DFT results

PBEsol run on Ga3P2As [Cm], (010) surface, 17.5 Å film finished: EA = 4.23 eV
PBEsol run on CrFeTe2 [P-3m1], (10-10) surface, 6.9 Å film finished: density of states within about 0.2 eV of the Fermi energy = 0.987 states/eV per atom, spin polarization P close to the Fermi level = -50.51 %, largest on-site spin moment = 2.962 μ_B
PBE run on GaAlSe3 (010) [#9], film 13.7 angstroms in thickness finished: E_vac − E_VBM = 5.99 eV
PBE+D3(BJ) run on hexagonal GaN, neutral native N interstitial (N_i), supercell size: 36 atoms finished: total magnetization of the cell = 1 μ_B, largest on-site spin moment = 0.330 μ_B
PBE run on Sc4O3Se2S (100) [#5], film 8.8 angstroms in thickness (remark: doubtful: the cells may differ in a second way, such as a distortion that only some of them made, so their differences needn't come from the stated change) finished: E_vac − E_VBM = 5.83 eV
PBE+D3 run on Bi3SbTe6 [Cm], sheet, 2 layers (remark: doubtful) finished: EA = 4.37 eV
PBE run on NiO [Fm-3m], In substituting for Ni, 1 in 16 (remark: not the ground state; doubtful) finished: density of states within about 0.4 eV of the Fermi energy = 0.454 states/eV per atom, spin polarization P close to the Fermi level = -30.82 %, total magnetization of the cell = 28.43 μ_B
PBE run on FeCoNi [P3m1], (11-20) surface, 6.1 Å film finished: magnetization M = 1.74 μB/atom
PBE run on Zn5S4Te [I-4m2] finished: lowest ω_opt(Γ) (< 0 if imaginary) = 48.98 cm-1
PBEsol run on SnSi2O6 [#5], Ga-on-Sn substitution (GaSn), substituted fraction x = 1/4 finished: ΔE_sub = 1.16 eV
PBE+D3(BJ) run on Ti2S3Se [#8] finished: V/N = 18.8 Å³/atom
EAM (force field) run on WMo3 [#10] finished: V/N = 15.8 Å³/atom
PW91 run on Sn2Ge2SSe3 [#6] finished: m_h* (harmonic average over directions) = 0.420 m₀
PET-MAD-S 1.6 (machine-learned potential) run on TaNbCN [#6] finished: ΔH_f = -0.92 eV/atom
PBE0@PBE run on Cd2SeTe [#156] finished: theoretical widest band gap in the vicinity of the Fermi level = 1.774 eV, theoretical gap between the highest occupied and lowest unoccupied levels = 1.774 eV
r2SCAN+rVV10 run on Pb2ZrTiO6 [#25], In-on-Pb substitution (InPb), substituted fraction x = 1/6 finished: total magnetization of the cell = 1 μ_B, largest on-site spin moment = 0.158 μ_B
LAK run on MgAl3 [Cmmm] (remark: doubtful) finished: density of states within about 0.4 eV of the Fermi energy = 0.321 states/eV per atom
PET-OMAD-S+D3(BJ) (machine-learned potential) run on cubic ZnS finished: V/N = 18.7 Å³/atom; vs measured: volume = 19.78 Å³/atom (diffraction)
revPBE run on theta-Al2O3 (100), film 11.6 angstroms in thickness finished: theoretical electronic band gap = 4.38 eV; vs measured: bulk Al2O3 (θ, C2/m): band gap = 7.4 eV
PBE run on YbMg2Sb2 [P-3m1], (0001) surface, 7.4 Å film (remark: doubtful: it includes the strain energy of another functional's geometry) finished: specific surface energy = 0.53 J/m^2
WC run on altaite (PbTe), (110) facet, film 11.6 angstroms in thickness finished: theoretical direct band gap = 0.465 eV; vs measured: bulk PbTe (rocksalt, Fm-3m): smallest direct gap = 0.32 eV (300 K, direct)
PBE run on Ce2SnSiO8 [I-4m2] finished: maximum zone-centre vibrational frequency of the computational cell = 831.8 cm-1, formation energy referenced to the I41/amd phases of CeSiO4 and CeSnO4 = 20.55 meV/atom, G_Hill = 40.24 GPa, modulus of elasticity (Hill average) = 110.1 GPa
LDA run on MoSeTe [#160], 2D sheet, N = 2 layers (remark: doubtful) finished: EA = 4.73 eV
HSEsol run on 4H-Ge (0001), 6.7 Å slab, dangling bonds saturated with H finished: E_vac − E_VBM = 4.98 eV